Calculated properties

CdZn4SeTe4 [Imm2]; HSE06; calculated energy gap 1.96 eV
EuOH [R-3m]; HSE06; calculated energy gap 2.46 eV
stannite-type Cu<sub>2</sub>ZnGeSe<sub>4</sub>, -2.4% uniaxial deformation along [100]; PET-MAD-S 1.6 (machine-learned potential) (remark: without LO-TO splitting); highest optical phonon frequency at Γ 251 cm-1
SrLa<sub>3</sub>Zn<sub>2</sub> [P4/mmm]; HSE06; calculated energy gap 0.00 eV
Ti<sub>2</sub>AuNiAl<sub>2</sub> [P-6m2]; PBEsol; volume per atom 14.8 Å3/atom
β-W-type Nb<sub>3</sub>In, under 6 GPa pressure; AM05; volume per atom 17.5 Å3/atom [measured: Nb3In (Pm-3n) at ambient pressure: volume 18.64 Å³/atom (diffraction)]
SrPdSb [P6<sub>3</sub>/mmc]; PET-OMAD-S (machine-learned potential) (remark: without LO-TO splitting); highest optical phonon frequency at Γ 204 cm-1
hexagonal La<sub>2</sub>O<sub>3</sub> [P-3m1], +0.8% isotropic strain within the (10-10) plane; LDA (VWN); calculated energy gap 3.72 eV [measured: unstrained La2O3 (hexagonal, P-3m1): band gap 5.8 eV]
Ag<sub>2</sub>CdSiS<sub>4</sub> [I-42m]; HISS; bulk modulus K 64 GPa
GeSiC<sub>2</sub> [P-4m2], under 2 GPa pressure; r2SCAN; a 3.147 Å; c-axis length 4.443 Å; calculated density 4.708 g/cm³; mean nearest-neighbour (NN) spacing 1.909 Å; minimum first-shell coordination distance d<sub>min</sub> of Si 1.891 Å; first-shell Si bond distance (max.) 1.891 Å
KRb3Cl4F4 [Amm2]; HSE06; minimum optical phonon frequency ω<sub>min</sub> at the Γ point (imaginary modes negative) 47.90 cm-1
MgSiAsP [I2<sub>1</sub>2<sub>1</sub>2<sub>1</sub>]; LDA (remark: doubtful: it includes the strain energy of another functional's geometry); ΔH<sub>f</sub> -0.36 eV/atom
Ti<sub>4</sub>C<sub>2</sub>GeCd [P-6m2]; PBEsol (remark: without LO-TO splitting); highest optical phonon frequency at Γ 652 cm-1
BaMgPF [P4/nmm], lattice parameters set to BaMgAsF values; HSE06; calculated minimum vertical band gap 2.475 eV
W<sub>4</sub>C<sub>2</sub>SiGe [P-6m2], lattice parameters set to Ta<sub>4</sub>C<sub>2</sub>SiGe values; PBEsol; density of states within about 0.2 eV of the Fermi energy 0.530 states/eV per atom
Sr<sub>2</sub>Bi<sub>2</sub>O<sub>7</sub> [Imma], -0.5% isotropic strain within the (010) plane; r2SCAN+D4; calculated minimum vertical band gap 1.123 eV
rock salt AgCl, under uniaxial strain of +1.6% in the [111] direction, other dimensions fixed; PBEsol; minimum optical phonon frequency ω<sub>min</sub> at the Γ point (imaginary modes negative) 106.8 cm-1; one-third of the trace of the high-frequency dielectric tensor 5.465; isotropically averaged refractive index n(λ → ∞) 2.338; extraordinary minus ordinary refractive index 0.013 [measured: unstrained AgCl (Fm-3m): electronic permittivity 4; unstrained AgCl (chlorargyrite, Fm-3m): refractive index 2.07 (at 589 nm, cubic)]
L12 TaRh<sub>3</sub>, +2.4% uniaxial deformation along [001]; PET-OMAD-S (machine-learned potential) (remark: without LO-TO splitting); highest optical phonon frequency at Γ 222 cm-1
Cu<sub>2</sub>ZnAl [Fm-3m], lattice parameters set to Ir<sub>2</sub>ZnAl values; HSEsol; calculated energy gap 0.00 eV
Mg<sub>5</sub>ScPd<sub>3</sub>Zn<sub>3</sub> [Imm2]; HISS; density of states within about 0.4 eV of the Fermi energy 0.309 states/eV per atom
GeSi3 [Cc], -3% uniaxial strain along [100]; PBEsol (remark: doubtful); e-ph coupling constant 0.505; electronic mean free path ℓ at 300 K 4.115 nm
Au<sub>2</sub>AgGa [I4/mmm]; HSE06; ΔH<sub>f</sub> -0.09 eV/atom
Na<sub>3</sub>TaS<sub>4</sub> [P-43m]; r2SCAN; calculated energy gap 3.62 eV
NbNi [P21/m]; PET-OMat-S (machine-learned potential); ΔH<sub>f</sub> -0.16 eV/atom [measured: NbNi (phase not stated): formation enthalpy -0.234 eV/atom]